1. TeO2 [C2], at 4.5 GPa: DFT (PBEsol) (remark: without LO-TO splitting) ω_max(Γ) 705 1/cm; vs experiment: TeO2 (P43212) at ambient pressure: highest zone-centre phonon = 786 cm⁻¹ (single crystal, 85 K, Raman scattering)
2. monoclinic PdPt₅ [C2/m, no. 12]: DFT (PBEsol) (remark: without LO-TO splitting) ω_max(Γ) 210 1/cm
3. orthorhombic HfPdGeSi [Pmn2₁, no. 31]: PET-MAD-S 1.6 (machine-learned potential) (remark: without LO-TO splitting) ω_max(Γ) 347 1/cm
4. tetragonal Ca₂AlNbO₆ [I4/m, no. 87]: hybrid DFT (HSE06) (remark: without LO-TO splitting) ω_max(Γ) 873 1/cm